Q: What does r2SCAN+rVV10 give for Ru substituting for Fe in CuFeI4 (C2) (1 in 6)?
A: The maximum site-projected spin moment is 3.714 Bohr magnetons.

Q: What does BEEF-vdW give for HgCr2O4 (I41/amd)?
A: The maximum site-projected spin moment is 2.776 Bohr magnetons.
As measured, HgCr2O4 (Fd-3m) has an ordered moment of 1.74 μB (for Cr, assuming a single magnetic phase, at a low temperature, by neutron diffraction, on a polycrystal).